We ran LDA on rhombohedral AlN4ScY2 (#166) and found that its mean atomic volume is 12 Å³/atom. We ran GGA-PBE on Li2S (P63/mmc) and found that its mean atomic volume is 14 Å³/atom. Experimentally, Li2S (Fm-3m) has a volume of 15.62 Å³/atom (diffraction).